Computed values

rhombohedral ordered PbS0.5Se0.5(11-20) [R-3m], 6.4 Å film
functional: DFT-PBEsol
electron work function: 4.38 eV

orthorhombic Pd4Ni2Sn3 [Amm2]
functional: optB88-vdW
mean atomic volume: 16.8 A^3/atom

MnP-type zirconium monotelluride(010), 9.3 Å film
functional: DFT (LDA)
surface energy σ: 1.23 J m-2

tetragonal MgC2 (magnesium dicarbide) [I4/mmm]
functional: HSE06@PBE
computed largest Eg near the Fermi energy: 2.910 eV
computed ε(lowest unoccupied) − ε(highest occupied): 2.910 eV

triclinic Ge6S2SeTe3 [P1], arsenic-on-sulfur substitution (site 1 of 2), 1 in 4
functional: MACE-MPA-0 (machine-learned potential)
remark: doubtful
ΔE_sub: 0.54 eV

orthorhombic WHfO4(100) [Pmn21], 4.6 Å film
functional: DFT-r2SCAN
EA: 2.51 eV

Ti4AlSi3 [Pm]
functional: DFT-PBEsol
formation energy per atom: -0.71 eV/atom

monoclinic RhSi (rhodium monosilicide) [P21/c], (001) surface, 5.1 Å film
functional: MS2
remark: doubtful: it includes the strain energy of another functional's geometry
surface energy σ: 1.68 J m-2

lanthanum dititanate pyrochlore, strontium-on-lanthanum substitution, 1 in 8
functional: DFT-PBE
lattice parameter along the a axis: 10.49 Å
average distance from the impurity site to the 2 nearest atoms: 2.310 Å
volumetric strain based on volume per atom: 0.218 %

cubic ordered Mg0.25Cd0.75F2 [Pm-3m]
functional: DFT-PBEsol
remark: doubtful: the cell and its end members may not have kept one structure
excess enthalpy over a mechanical mixture of Fm-3m CdF2 and Fm-3m MgF2: 21.12 meV/atom

M'-YTaO4 [P2/c], (010) surface, 16.6 Å film
functional: DFT-PBE
valence band maximum below the vacuum level: 7.54 eV

monoclinic ordered Mg0.5Zn0.5O [C2/m], nitrogen-on-oxygen substitution (next to 3 Mg and 3 Zn), 1 in 16
functional: DFT-PBEsol
ΔE_sub: 4.98 eV

rhombohedral Cs2O (cesium monoxide) [R-3m], (11-20) surface, 4.3 Å film
functional: DFT-PBE
valence band maximum below the vacuum level: 2.10 eV

L11 NiCu(10-10) [R-3m], 4.2 Å film
functional: DFT (LDA)
N(E) within ~0.2 eV of EF: 1.324 states/eV per atom

monoclinic WSSe [C2/m], two-dimensional structure, 1 layer
functional: HSE06@PBE
computed band gap: 2.22 eV
measured: WSSe (P3m1): optical gap 1.89 eV (film, 1 layer, 4 K, reflectance contrast and photoluminescence)

monoclinic ordered WS1.25Se0.75 [Cm], two-dimensional structure, 1 layer
functional: HSE06@PBE
remark: doubtful
EA: 3.01 eV